formula	space group	case	theory	V/N [Å³ per atom]	expt.
Al3N2P	P3m1	-	PBEsol	13.2	-
rocksalt lanthanum monoselenide	Fm-3m, #225	biaxially strained by +1% in the (001) plane	PET-OMat-S (machine-learned potential)	28.9	unstrained LaSe (Fm-3m): volume 27.82 Å³/atom (diffraction)
Ir (iridium)	-	biaxially strained by +1.5% in the (001) plane	PET-OMat-S (machine-learned potential)	14.8	unstrained Ir (Fm-3m): volume 14.15 Å³/atom (diffraction)
B1 strontium sulphide	-	biaxially strained by -0.75% in the (001) plane	r2SCAN	27.3	unstrained SrS (Fm-3m): volume 27.14 Å³/atom (diffraction)
Ga2Y	P6/mmm, #191	-	LDA	19.5	volume 21.10 Å³/atom (diffraction)
rock-salt CsBr	Fm-3m	-	r2SCAN	49.1	-
InP (indium(III) phosphide)	-	-	r2SCAN	25.7	volume 25.03 Å³/atom (diffraction)
Ti3AlC	Pm-3m	-	SevenNet-l3i5 (machine-learned potential)	14.6	-
InAl2P2N	P3m1	-	PET-OMAD-S (machine-learned potential)	18.6	-
K2Te	Fm-3m	+2% biaxial strain in the (001) plane	PBEsol	45.0	unstrained K2Te (Fm-3m): volume 45.15 Å³/atom (diffraction)
Li2ZrN2	P-3m1	-	PBEsol	10.0	-
geikielite (MgTiO3)	R-3	at 2.5 GPa	PBEsol	10.1	MgTiO3 (R-3) at ambient pressure: volume 10.26 Å³/atom (diffraction)
ordered Si0.5Ge0.5	P-3m1, #164	-	PBEsol	21.3	-
ordered Al0.5Ga0.5P	P-4m2, #115	-	GFN1-xTB (tight binding)	21.9	-
rock-salt TiN	Fm-3m	-	PET-OMAD-S (machine-learned potential)	9.3	volume 9.51 Å³/atom (diffraction)
Pd (palladium)	-	+1.2% [001] uniaxial strain	GFN1-xTB (tight binding)	15.8	unstrained Pd (Fm-3m): volume 14.71 Å³/atom (diffraction)